Simulation summary

PBEsol+D3 run on rhombohedral Ga1 In3 O6 (R3), neutral indium vacancy (site 1 of 3), 40 atoms/cell finished: theoretical largest energy gap near the Fermi level = 1.235 eV, theoretical energy of the lowest unoccupied state relative to the highest occupied state = 0.000 eV
DFT (PBE) run on monoclinic Al1 In6(1 0 0) surface (C2/m), film 5.8 angstroms in thickness finished: specific surface energy = 0.3 J m⁻²
PBE+D3 run on rhombohedral In1 Na1 S2 (R-3m), substitutional selenium impurity at the sulfur site, substitution level 1/14 finished: theoretical largest energy gap near the Fermi level = 1.791 eV, theoretical energy of the lowest unoccupied state relative to the highest occupied state = 1.791 eV; vs lab value: undoped In1 Na1 S2 (R-3m): band gap 2.3 eV
DFT (PBE) run on tetragonal Al4 Pd1 Zn1 (I422) finished: bulk elastic modulus = 96 GPa
r2SCAN meta-GGA run on zinc-blende GaAs finished: hole effective mass m_h* harmonically averaged over directions = 0.117 m_e; vs lab value: hole mass 0.47 m_e (averaged mass)
r2SCAN+D3(BJ) run on zinc-blende CdS finished: theoretical energy gap = 1.6 eV; vs lab value: band gap 2.5 eV
r2SCAN meta-GGA run on Al2SeS (Pmn21), (100) surface, 7.5 Å film finished: theoretical E_g (direct) = 1.622 eV
MACE-MPA-0 (machine-learned potential) run on trigonal C1 Hf3 N2 (P-3m1), substitutional sulfur impurity at the nitrogen site, substitution level 1/8 finished: energy of substitution = 2.2 eV